Calculated properties

GGA-PBE run on Ir3Si [Pm-3m, no. 221] finished: V/N = 14.1 A^3/atom
DFT-LDA run on AlGa3P4 [P3m1, no. 156] finished: V/N = 19.7 A^3/atom
r²SCAN run on C3Ta2Ti [I4/mmm, no. 139] finished: V/N = 10.8 A^3/atom
GFN1-xTB (tight binding) run on CSi3 [P-4m2, no. 115] finished: V/N = 16.0 A^3/atom
PBE+D3(BJ) run on sphalerite (zinc(II) sulfide) finished: V/N = 19.5 A^3/atom [lab value: volume = 20.51 Å³/atom (diffraction)]
MS2 run on H4NbTi [P4/mmm, no. 123] finished: V/N = 7.4 A^3/atom
DFT-LDA run on CHfTa [R3m, no. 160] finished: V/N = 14.4 A^3/atom
rSCAN run on C2HfSi [P-4m2, no. 115], ε_biax = -1% in the (001) plane finished: V/N = 12.9 A^3/atom
GGA-PBEsol run on B2 rubidium chloride finished: V/N = 29.4 A^3/atom [lab value: RbCl (Fm-3m): volume = 35.60 Å³/atom (diffraction)]
GGA-PBEsol run on AuGeLa [P63mc, no. 186], pressurized to 0.5 GPa finished: V/N = 22.8 A^3/atom [lab value: AuGeLa (P63mc) at ambient pressure: volume = 23.45 Å³/atom (diffraction)]
optB86b-vdW run on bcc elemental silver finished: V/N = 17.3 A^3/atom [lab value: Ag (Fm-3m): volume = 17.05 Å³/atom (293 K, diffraction)]
GGA-PBE run on K4H3Br [Pm-3m] finished: V/N = 29.2 A^3/atom
SevenNet-l3i5 (machine-learned potential) run on Sr2PdS3 [Immm] finished: V/N = 24.6 A^3/atom
PET-MAD-S 1.6 (machine-learned potential) run on rock-salt MgS [Fm-3m] finished: V/N = 17.6 A^3/atom [lab value: volume = 17.61 Å³/atom (diffraction)]
GGA-PBEsol run on bcc elemental sodium finished: V/N = 36.3 A^3/atom [lab value: volume = 37.71 Å³/atom (5 K, diffraction)]
SevenNet-l3i5 (machine-learned potential) run on A15 GaNb3 [Pm-3n, no. 223] finished: V/N = 17.6 A^3/atom [lab value: volume = 17.21 Å³/atom (diffraction)]
GGA-PBEsol run on NaCl-type barium monoselenide, ε_biax = -0.75% in the (001) plane finished: V/N = 34.8 A^3/atom [lab value: unstrained BaSe (Fm-3m): volume = 35.94 Å³/atom (diffraction)]
vdW-DF run on D022 Ni3Ta [I4/mmm, no. 139] finished: V/N = 12.9 A^3/atom [lab value: volume = 12.26 Å³/atom (diffraction)]
GGA-PBEsol run on rhombohedral perovskite lanthanum gallium oxide finished: V/N = 11.7 A^3/atom [lab value: volume = 11.91 Å³/atom (diffraction)]
GGA-PBEsol run on TiSiC2 [P3m1] finished: V/N = 11.5 A^3/atom
PET-OMAD-S (machine-learned potential) run on Hg2STe [P-4m2, no. 115] finished: V/N = 29.8 A^3/atom
GGA-PBEsol run on Al2As2InSb [I-4m2, no. 119] finished: V/N = 26.7 A^3/atom
DFT-LDA run on Ti2SnC MAX phase [P63/mmc] finished: V/N = 14.3 A^3/atom
PET-OMat-S (machine-learned potential) run on AgCu2Rh [P3m1, no. 156] finished: V/N = 14.0 A^3/atom